## Cr2FeAs12 (P21/c)
GGA-PBE results
mean atomic volume: 19 A^3/atom

## Lu2NAs (P3m1)
GGA-PBEsol results
remark: doubtful
formation energy per atom: -1.1 eV/atom

## BaZn2V2O8 (P-3m1)
r²SCAN results
net magnetization: 0.0 μ_B/atom

## Sr2LaRuO6 (R-3)
MACE-MPA-0 (machine-learned potential) results
remark: not the ground state
mean atomic volume: 15 A^3/atom

## Sn3S5Se (P3m1), (0001) in-plane biaxial strain of -2.25%
GW (G₀W₀@PBE) results
calculated band gap: 1.3 eV

## Ca2H2ClBr (P4mm), (001) in-plane biaxial strain of -2%
PBE+D3(BJ) results
remark: without LO-TO splitting
ω_max(Γ): 1058 cm⁻¹

## yttrium oxide (Y2O3) (Pbcn)
MACE-MPA-0 (machine-learned potential) results
GH: 62.81 GPa
modulus of elasticity (Hill average): 164.3 GPa
experimental value: Y2O3 (Ia-3): shear modulus = 67 GPa, Young's modulus = 175 GPa (298 K)

## Mg2SSe (R-3m)
WC results
formation energy per atom: -1.4 eV/atom

## GeSi13 (R3)
SCAN results
orientationally averaged effective hole mass (harmonic average): 0.225 mₑ

## Ag2AlGaSe4 (I-4)
r²SCAN results
formation energy per atom: -0.6 eV/atom

## Ti2W2AlC3 (P3m1), -1% axial strain in the [0001] direction
r²SCAN results
mean ε_trans: 0.223 %

## Cd2HgS2Te (P3m1)
GGA-PBE results
formation energy per atom: -0.4 eV/atom

## WMo3Se8 (Pm)
PBE+D3(BJ) results
ρ: 7.595 g cm⁻³
mean nearest-neighbour distance: 2.537 Å
lattice constant a: 5.917 Å
unit cell dimension b: 3.272 Å
unit cell dimension c: 12.50 Å
conventional unit cell angle β: 94.87 deg

## cubic perovskite lead metastannate (Pm-3m)
DFT-LDA results
calculated band gap: 0.8 eV
experimental value: PbSnO3 (Fd-3m): band gap = 2.8 eV (powder, UV-vis diffuse reflectance)

## rock-salt scandium nitride, (001) in-plane biaxial strain of -3%
B3LYP results
calculated smallest direct gap: 2.253 eV
experimental value: unstrained ScN (rock-salt, Fm-3m): smallest direct gap = 2.1 eV

## Pt2AgZn (Pmmm), (100) in-plane biaxial strain of -1%
GGA-PBEsol results
distance from platinum to the furthest atom in its first coordination sphere: 2.999 Å
out-of-plane strain ε⊥ for the (100) orientation: 1.018 %

## Na6GeSe (P-6m2)
MACE-MPA-0 (machine-learned potential) results
mean atomic volume: 27 A^3/atom

## δ′-niobium nitride
GGA-PBE results
remark: doubtful
avg. Fermi velocity vF: 4.556 10⁵ m/s

## BaCaHf2O6 (Fm-3m)
rSCAN results
remark: doubtful
orientationally averaged effective hole mass (harmonic average): 1.271 mₑ

## face-centered cubic cadmium
GGA-PBE results
mean atomic volume: 23 A^3/atom
experimental value: Cd (P63/mmc): volume = 21.59 Å³/atom (diffraction)

## Al2AsSb (P3m1)
r²SCAN results
remark: without LO-TO splitting
ω_max(Γ): 361 cm⁻¹

## RuGa3 (P42/mnm)
r2SCANh results
calculated smallest direct gap: 1.426 eV

## Co3InFeO6 (Cm)
r²SCAN results
net magnetization: 0.0 μ_B/atom

## InAl2Bi3 (P3m1)
GGA-PBE results
bulk modulus B: 36 GPa